DFT-PBEsol gives trigonal ordered Mg0.5Cd0.25Zn0.25O [P3m1, no. 156] (pressurized to 3 GPa) a theoretical E_g of 1.00 eV. DFT (LDA) gives orthorhombic zinc gallium arsenide ZnGa2As2 [Cmmm, no. 65] (same cell size and shape as MgGa2As2) a theoretical E_g of 0.00 eV. HSE06@PBE gives a 2D sheet of HfW2S3Se3 a theoretical E_g of 0.78 eV. rVV10 predicts that monoclinic InB2N2Sb [Cm, no. 8] has a theoretical E_g of 0.00 eV. vdW-DF-cx gives monoclinic Co-Ni-Cu-Sn compound CoNiCuSn [P21/m, no. 11] (-0.75% axial strain in the [001] direction) a theoretical E_g of 0.00 eV. PBE+D3 gives a 2D sheet of tin disulfide (+2% equibiaxial in-plane strain) a theoretical E_g of 1.65 eV. DFT-PBEsol predicts that monoclinic vanadium tantalum telluride VTaTe4 [P2/m, no. 10] has a theoretical E_g of 0.00 eV. In experiments on GeS (orthorhombic, Pnma), the band gap is 1.65 eV (direct). rVV10 predicts that cubic germanium monosulfide [Fm-3m, no. 225] (remark: doubtful: the gap is so narrow that the bands may be crossed or inverted) has a theoretical E_g of 0.12 eV. DFT (LDA) predicts that orthorhombic ordered Ga0.5Al0.5As [C222, no. 21] (under biaxial strain of +3% in the (010) plane, other dimensions fixed) has a theoretical E_g of 0.24 eV. As measured, unstrained Tl4PbTe3 (tetragonal, I4/mcm) has a band gap of 0.19 eV (single crystal, ellipsometry / UV-vis diffuse reflectance). PBE0 predicts that tetragonal thallium lead telluride Tl4PbTe3 [I4/mcm, no. 140] ((001) in-plane biaxial strain of +2.25%) has a theoretical E_g of 1.35 eV. HSE06@PBE predicts that monoclinic ordered Ga0.4Al0.6Sb [Cm, no. 8] ((001) in-plane biaxial strain of -3%) has a theoretical E_g of 1.10 eV. DFT-PBEsol gives Zr10AlGaSb6 [P-31m] a theoretical E_g of 0.00 eV. Measurements on WO3 (P21/c) find a band gap of 2.8 eV (n-type). DFT-PBE predicts that monoclinic tungsten trioxide [P21/c, no. 14] (under biaxial strain of +1.6% in the (001) plane, other dimensions fixed) has a theoretical E_g of 1.42 eV. DFT-PBE gives trigonal nickel zinc indium antimonide NiZnInSb [P3m1, no. 156] ((0001) in-plane biaxial strain of +1%) a theoretical E_g of 0.00 eV. DFT-PBE predicts that monoclinic ordered Sc0.5Al0.5N [Cm, no. 8] (-3% axial strain in the [001] direction) has a theoretical E_g of 2.31 eV. optB88-vdW gives GeSi2 [Cm] (+1.6% uniaxial strain along [010], other dimensions held) a theoretical E_g of 0.44 eV. HSE06@PBE gives SnSiO4 [Cmmm] (-4.5% biaxial strain in the (100) plane, other dimensions held) a theoretical E_g of 5.17 eV. GW (G0W0@PBEsol) gives orthorhombic cadmium mercury zinc telluride CdHgZnTe3 [Imm2, no. 44] a theoretical E_g of 0.85 eV. DFT-PBE predicts that orthorhombic titanium niobium silicide TiNbSi4 [F222, no. 22] ((001) in-plane biaxial strain of -1.5%) has a theoretical E_g of 0.00 eV. DFT-PBE predicts that tetragonal barium hydride iodide [P4/nmm, no. 129] ([100]–[001] shear strain: +2.25%) has a theoretical E_g of 3.26 eV. DFT (LDA) predicts that monoclinic cadmium zinc oxide CdZn2O3 [Cm, no. 8] (remark: doubtful: the gap is so narrow that the bands may be crossed or inverted) has a theoretical E_g of 0.12 eV. In experiments on Hf0.5Ti0.5O2 (orthorhombic, Pbcn), the optical gap is 3.42 eV (film, annealed, indirect allowed transition, XPS Hf:Ti 0.38:0.62, optical absorption). DFT-HSE06 predicts that tetragonal ordered Hf0.5Ti0.5O2 [P-4m2, no. 115] (pressurized to 9 GPa) has a theoretical E_g of 3.95 eV. PBE0@PBE gives MgHgAl4O8 [F-43m] a theoretical E_g of 4.82 eV. DFT-HSE06 predicts that H12CuGeN2O6 [P-1] has a theoretical E_g of 3.94 eV.